Computed values

Formula & Symmetry & Case & expt. & Functional & Remark & Calculated bandgap energy [eV] \\
\hline
PbGe3O8 & P2 & - & - & PBEsol0 & - & 3.15 \\
RhSi$_2$Y$_2$ & - & (100)-cut slab, thickness ≈ 13 Å, indices referred to the ordered cell, La substituted for the outermost Y & - & r2SCAN meta-GGA & - & 0.00 \\
TaNb & R-3m & - & - & OFR2 & - & 0.00 \\
AgBa$_2$HfLiS$_5$ & P$\bar{1}$ & - & - & optB88-vdW & - & 0.77 \\
HfPd$_2$Pt & Cmcm & (0 0 1) surface plane, film thickness 6.9 Å & - & DFT (PBEsol) & - & 0.00 \\
OSc$_2$Sn$_2$Ti$_2$ & I4/mmm & (1 0 0) surface plane, film thickness 10.3 Å & - & HSE06 hybrid DFT & - & 0.00 \\
InAl4As4Sb & Imm2 & - & - & B1WC & - & 1.31 \\
TiRhCoZn & F-43m & (110) surface, 10.4 Å film & - & OFR2 & - & 0.00 \\
Cu$_2$HfSe$_5$Sr$_2$ & C2/m & (0 1 0) surface plane, film thickness 4.0 Å & - & r2SCAN meta-GGA & - & 2.24 \\
magnesium telluride & P4$_2$/mnm & - & MgTe (F-43m): band gap 3.6 eV & HSE06 hybrid DFT & - & 3.29 \\
GeSb2Se4 & R3m & sheet, 1 layer & - & DFT-LDA & doubtful: the gap is so narrow that the bands may be crossed or inverted & 0.02 \\
Mg2NiSi & P63/mmc & (10-10) surface, 10.6 Å film & - & HSE06 hybrid DFT & - & 0.00 \\